Calculated properties

When cubic Ir₄LaCa (No. 216) (nonmagnetic calculation) is calculated with r²SCAN, the bulk elastic modulus is 183 GPa. We ran r²SCAN on Li2BaCaI6 (Amm2) and found that its density is 4.54 g/cm3 and its cohesive energy per atom is 3.18 eV per atom. When triclinic Ti₂NaO₄ (No. 1) (gap: HSE06, wavelength: 589, thickness: 500) is calculated with r2SCAN+U with independent particles and HSE06's gap, at long wavelengths, the long-wavelength refractive index (IPA) is 2.18 and the static birefringence Δn (IPA) is 0.569. When HfBaN2 (P4/nmm) is measured, the band gap is 2.17 eV (polycrystal, optical absorption edge). When tetragonal HfBaN₂ (No. 129) is calculated with HSE06 with spin-orbit coupling, the calculated energy gap is 2.2 eV. We ran r2SCAN+D4 on HgO (P3112) and found that its magnetic moment per atom is 0.0 μB per atom. When NbBiO4 (phase not stated) is measured, the density is 7.297 g/cm³ (from XRD lattice parameters). When tetragonal NbBiO₄ (No. 88) is calculated with r2SCAN+rVV10, the density is 7.66 g/cm3, the energy relative to competing phases is 19 meV atom⁻¹ and the cohesive energy per atom is 5.79 eV per atom. When hexagonal Nb₂ZrCoS₆ (No. 182) is calculated with r²SCAN, the density is 4.81 g/cm3, the energy relative to competing phases is 62 meV atom⁻¹, the cohesive energy per atom is 5.38 eV per atom and the electronic density of states at the Fermi level N(EF) is 0.41 per eV per atom. Experiment gives InSe (phase not stated) a formation enthalpy of -118 kJ/mol (powder, 298.15 K, uncertainty 13 kJ/mol, auxiliary data not documented, oxygen combustion calorimetry). When InSe (Iba2) is calculated with vdW-DF3-opt2, the formation enthalpy is -0.4 eV per atom. When tetragonal FeMn₂LiO₄ (No. 121) is calculated with r2SCAN+U, the formation enthalpy is -1.9 eV per atom. When Li2MgPd3In2 (Pm) is calculated with r2SCAN+rVV10, the magnetic moment per atom is 0.0 μB per atom. We ran r²SCAN on triclinic Mg₂Ge₃O₁₀H₄ (No. 1) and found that its magnetic moment per atom is 0.0 μB per atom. We ran r²SCAN on UPdBi (P63mc) and found that its magnetic moment per atom is 0.0 μB per atom. When LiAsF4 (C2) is calculated with r²SCAN, the mean atomic volume is 16 A^3/atom. We ran r²SCAN on orthorhombic TaKS₃ (No. 62) and found that its formation enthalpy is -1.3 eV per atom. We ran r2SCAN+U on tetragonal TiPt₂O₆ (No. 136) (nonmagnetic calculation) and found that its formation enthalpy is -1.6 eV per atom. When monoclinic LaNa₃Br₆ (No. 14) is calculated with r2SCAN+rVV10, the formation enthalpy is -1.9 eV per atom. When orthorhombic RuCa₂O₄ (No. 64) is calculated with PBEsol+DMFT at 600 K, paramagnetic, the mass enhancement m*/m from DFT+DMFT is 2.8, the DMFT electronic specific heat coefficient per formula unit is 46.8 mJ/(mol K²), the largest instantaneous local magnetic moment along one axis from DMFT is 1.85 μB, the largest long-lived local moment along one axis in paramagnetic DMFT is 1.2 μB and the calculated paramagnetic-phase band gap from dynamical mean-field theory is 0.0 eV. We ran r2SCAN+U on orthorhombic Cr₅Ba₆SiO₁₆ (No. 31) and found that its formation enthalpy is -2.8 eV per atom. We ran r2SCAN+rVV10 on monoclinic VFe₂S₄ (No. 9) and found that its largest site-resolved magnetic moment is 3.42 μB, its μ_0M_s is 0.00 T and its FM stabilisation energy against the most favourable competing order is -198 meV per magnetic atom. We ran r2SCAN+rVV10 on trigonal Bi₄CuMn₄ (No. 164) and found that its magnetic moment per atom is 1.8 μB per atom. We ran r²SCAN on cubic Hg₃Tb (No. 221) and found that its formation enthalpy is -0.4 eV per atom. We ran GGA-PBEsol on tetragonal Mn₃La₄O₁₂ (No. 87) and found that its magnetic moment per atom is 0.2 μB per atom. When monoclinic Fe₂SrO₄ (No. 11) is calculated with r²SCAN, the largest site-resolved magnetic moment is 3.87 μB, the μ_0M_s is 0.00 T and the FM stabilisation energy against the most favourable competing order is -29 meV per magnetic atom. When monoclinic MnRbCs₂O₄ (No. 11) is calculated with r2SCAN+U, the calculated Eg^dir is 2.41 eV. We ran r²SCAN on rhombohedral Mo₉H₁₁ (No. 166) and found that its magnetic moment per atom is 0.0 μB per atom. Measurements on GeTe (Fm-3m) find a volume of 27.16 Å³/atom (diffraction). When cubic GeTe (No. 215) is calculated with r2SCAN+D4, the mean atomic volume is 26 A^3/atom. When trigonal Fe₂La₃NaO₉ (No. 158) (transition: Néel) is calculated with r2SCAN+U fit to orders, Monte Carlo, the T_N (fit to magnetic configurations) is 201 K. We ran r²SCAN on Ba2FeSnO6 (Cm) and found that its magnetic moment per atom is 0.0 μB per atom. When rhombohedral Au₃Cs₂S₂I (No. 166) is calculated with GGA-PBE, the formation enthalpy is -0.8 eV per atom. We ran HSE on monoclinic ZnLiBO₃ (No. 9) and found that its calculated Eg^dir is 5.81 eV. When hexagonal MoTiC₂ (No. 194) is calculated with r²SCAN, the bulk elastic modulus is 297 GPa. Measurements on Co2S3 (phase not stated) find a formation enthalpy of -51 kcal/mol (298 K). When rhombohedral Co₂S₃ (No. 167) is calculated with GGA-PBE, the formation enthalpy is -0.4 eV per atom.